First-principles data

- V47WN24 (space group Cm): r2SCAN K<sub>0</sub> 288 GPa
- cubic BaCu<sub>3</sub>Sn<sub>4</sub>O<sub>12</sub> (barium copper tin oxide) (space group Im-3): r2SCAN+U K<sub>0</sub> 194 GPa
- tetragonal Sr<sub>2</sub>IrO<sub>4</sub> (strontium iridium oxide) (space group I4<sub>1</sub>/acd): r2SCAN K<sub>0</sub> 142 GPa [lab value: bulk modulus 162 GPa (20 K, synchrotron powder XRD in a diamond anvil cell with helium)]
- cubic Na-Y-Au compound NaYAu<sub>2</sub> (space group Fm-3m), no spin: r2SCAN K<sub>0</sub> 71 GPa
- TaMoB (space group P4/mbm): r2SCAN K<sub>0</sub> 276 GPa
- 12R-Ba4CeMn3O12: r2SCAN K<sub>0</sub> 125 GPa
- tetragonal Cr-Cu-Al compound CrCuAl (space group P4/nmm): r2SCAN K<sub>0</sub> 109 GPa
- cubic Mg<sub>2</sub>Ni<sub>6</sub>B (magnesium nickel boride) (space group Fm-3m): r2SCAN+rVV10 K<sub>0</sub> 171 GPa
- tetragonal Ca<sub>2</sub>LaGeN (space group P4/mmm): r2SCAN+rVV10 K<sub>0</sub> 71 GPa
- rhombohedral Ca<sub>3</sub>TeO<sub>6</sub> (space group R-3): r2SCAN K<sub>0</sub> 112 GPa
- orthorhombic Ca-La-Cu compound CaLaCu<sub>4</sub> (space group Imm2): r2SCAN K<sub>0</sub> 64 GPa
- scheelite CaWO<sub>4</sub>: r2SCAN K<sub>0</sub> 85 GPa [lab value: bulk modulus 74 GPa (scheelite, powder, ADXRD in diamond-anvil cell)]
- monoclinic Sc<sub>5</sub>N<sub>4</sub> (scandium nitride) (space group C2/m): r2SCAN K<sub>0</sub> 168 GPa
- tetragonal Nd-Mg-Ni compound Nd<sub>2</sub>MgNi<sub>2</sub> (space group P4/mbm): r2SCAN K<sub>0</sub> 65 GPa
- KCu3Sb2 (space group C2/m): r2SCAN K<sub>0</sub> 36 GPa
- cubic CaTi<sub>7</sub>Co<sub>16</sub>Ge<sub>8</sub> (calcium titanium cobalt germanide) (space group Fm-3m): r2SCAN K<sub>0</sub> 184 GPa
- triclinic Be<sub>8</sub>Al<sub>8</sub>VSi<sub>7</sub>N<sub>24</sub> (space group P1): r2SCAN K<sub>0</sub> 218 GPa
- trigonal Li<sub>3</sub>LaAs<sub>2</sub> (lithium lanthanum arsenide) (space group P-3m1): r2SCAN K<sub>0</sub> 54 GPa
- trigonal Sr<sub>5</sub>Nb<sub>4</sub>O<sub>15</sub> (strontium niobium oxide) (space group P-3m1): r2SCAN+rVV10 K<sub>0</sub> 137 GPa
- orthorhombic HfZr<sub>3</sub>N (hafnium zirconium nitride) (space group Pmn2<sub>1</sub>): r2SCAN K<sub>0</sub> 126 GPa
- CsCl-type Mg<sub>0.5</sub>Hg<sub>0.5</sub>: r2SCAN K<sub>0</sub> 56 GPa
- monoclinic YAlSe<sub>3</sub> (yttrium aluminum selenide) (space group Pm): r2SCAN+rVV10 K<sub>0</sub> 33 GPa
- RbNa2NbO4 (space group I-42m): r2SCAN K<sub>0</sub> 43 GPa
- spinel MgMn<sub>2</sub>O<sub>4</sub> (space group I4<sub>1</sub>/amd): r2SCAN+U K<sub>0</sub> 145 GPa [lab value: MgMn2O4 (tetragonal spinel, I41/amd): bulk modulus 156 GPa (high-pressure synchrotron powder XRD)]
- tetragonal Cu<sub>2</sub>ZnO<sub>4</sub> (copper zinc oxide) (space group I4<sub>1</sub>/amd): r2SCAN K<sub>0</sub> 96 GPa
- BaS3 (space group P-421m): r2SCAN+rVV10 K<sub>0</sub> 42 GPa
- triclinic Tl<sub>16</sub>Hg<sub>7</sub>PtTe<sub>16</sub> (thallium mercury platinum telluride) (space group P1): r2SCAN+rVV10 K<sub>0</sub> 24 GPa
- orthorhombic Ac<sub>3</sub>P<sub>2</sub>S (space group Immm): r2SCAN K<sub>0</sub> 72 GPa
- pyrochlore Bi<sub>2</sub>Sn<sub>2</sub>O<sub>7</sub>: r2SCAN+rVV10 K<sub>0</sub> 180 GPa
- cubic CaMn<sub>7</sub>O<sub>12</sub> (calcium manganese oxide) (space group Im-3): r2SCAN K<sub>0</sub> 212 GPa [lab value: CaMn7O12 (rhombohedral quadruple perovskite, R-3): bulk modulus 190 GPa (single crystal, 300 K, high-pressure single-crystal XRD)]
- Hg2CdSeS2 (space group Cmc21): r2SCAN+rVV10 K<sub>0</sub> 59 GPa
- Hf2Zn3Al (space group R-3m): r2SCAN K<sub>0</sub> 124 GPa